Computed values

1. Mg₄Zr₄CuPd₇ (Cm, monoclinic): r2SCAN meta-GGA density 7.441 g/cm³, mean distance to the nearest neighbour 2.680 Å, lattice constant a 18.55 Å, lattice constant b 4.399 Å, lattice constant c 7.624 Å, β of the conventional cell 114.3 °
2. Cu2Sn2Te3 (P21/c): HSE12 density of states within about 0.4 eV of the Fermi level 0.122 states/eV per atom
3. ordered Pt₃Al₀.₅In₀.₅ (P4/mmm, tetragonal), P4/mmm chemical order, 33% hetero-pairs: optB88-vdW density of states within about 0.4 eV of the Fermi level 0.631 states/eV per atom
4. SrNb₂O₆ (P3̄1m, trigonal), -0.8% biaxial strain parallel to (0001): mBJ (remark: doubtful) mean electron mass 2.17 m_e
5. Zn2Sc2S2Se3 (P-3m1), on the lattice of Zn2Al2S2Se3: r²SCANh computed band gap 1.15 eV
6. W₂Ru₅Ni (Amm2, orthorhombic), -1% biaxial strain parallel to (001): DFT-LDA density of states within about 0.2 eV of the Fermi level 0.673 states/eV per atom
7. K2Ga2As3 (P21/c), +0.75% uniaxial strain along [100]: PET-OMAD-S (machine-learned potential) volume 25.9 Å³/atom; vs observed: unstrained K2Ga2As3 (P21/c): volume 25.95 Å³/atom (diffraction)
8. MgTi₂O₄ (Fd3̄m, cubic), -2.4% biaxial strain parallel to (111): r2SCAN meta-GGA density of states within about 0.4 eV of the Fermi level 0.577 states/eV per atom, energy relative to the unstrained cell 11.18 meV/atom, mean in-plane stress, positive in tension -6.754 GPa
9. Au4MnTe4 (I-42m): DFT (PBEsol) density of states within about 0.2 eV of the Fermi level 0.413 states/eV per atom, spin polarisation near the Fermi level 30.25 %, largest spin moment on one atom 4.019 μB
10. NbW2MoS8 (P3m1): rVV10 density of states within about 0.4 eV of the Fermi level 0.208 states/eV per atom
11. Hf₄VCN₄ (I4mm, tetragonal): MACE-MPA-0 (machine-learned potential) lowest optical phonon at the zone centre (negative if imaginary) 74.24 cm⁻¹
12. Zr₃PtNiAgAl₃ (P6̄2c, hexagonal): HISS (remark: doubtful: it includes the strain energy of another functional's geometry) energy relative to the P-6 order 8.733 meV/atom